| Compound | Space group | measured | Functional | Cell volume per atom [Å3/atom] |
|---|---|---|---|---|
| AuSn2SiAs3 | Cm | - | r²SCAN+rVV10 | 24.8 |
| orthorhombic La2FeNiSi2 | Pccm, No. 49 | - | r2SCAN meta-GGA | 20.3 |
| Y3VC2N2 | P63/mmc | - | r2SCAN meta-GGA | 13.4 |
| tetragonal Mo3Si | I4/mcm, No. 140 | Mo3Si (Pm-3n): volume = 14.64 Å³/atom (diffraction) | r2SCAN meta-GGA | 15.0 |
| monoclinic YRhOsS5 | C2/m, No. 12 | - | r²SCAN+rVV10 | 17.9 |
| monoclinic Mg2NiP2 | P21/m, No. 11 | - | r²SCAN+rVV10 | 17.1 |
| cubic BaSbO3 | Fm-3m, No. 225 | - | r²SCANh | 15.2 |
| tetragonal MgMoF8 | P4/mcc, No. 124 | - | r²SCAN+rVV10 | 11.3 |
| hexagonal ErMn2 | P63/mmc, No. 194 | volume = 17.35 Å³/atom (diffraction) | r2SCAN meta-GGA | 19.4 |
| tetragonal Co2Al2S5 | I-4m2, No. 119 | - | r²SCAN+rVV10 | 17.4 |
| MnS | P63/mmc | MnS (F-43m): volume = 21.95 Å³/atom (diffraction) | r²SCAN+rVV10 | 16.8 |
| hexagonal TaReB | P-62m, No. 189 | - | r2SCAN meta-GGA | 12.5 |